Simulation summary

1. In2GaAlN4 (space group P3m1), -0.5% biaxial strain in the (0001) plane: LDA calculated band gap 0.5 eV
2. wurtzite indium phosphide (space group #186): PBE calculated band gap 0.5 eV; vs lab value: InP (P63mc): band gap 1.42 eV (nanostructure, 300 K, photoluminescence)
3. trigonal ScGaN₂ (space group #156), in the InGaN₂ lattice: HSE06 calculated band gap 3.0 eV
4. orthorhombic ZrTi₃O₈ (space group #65): B3LYP calculated band gap 3.7 eV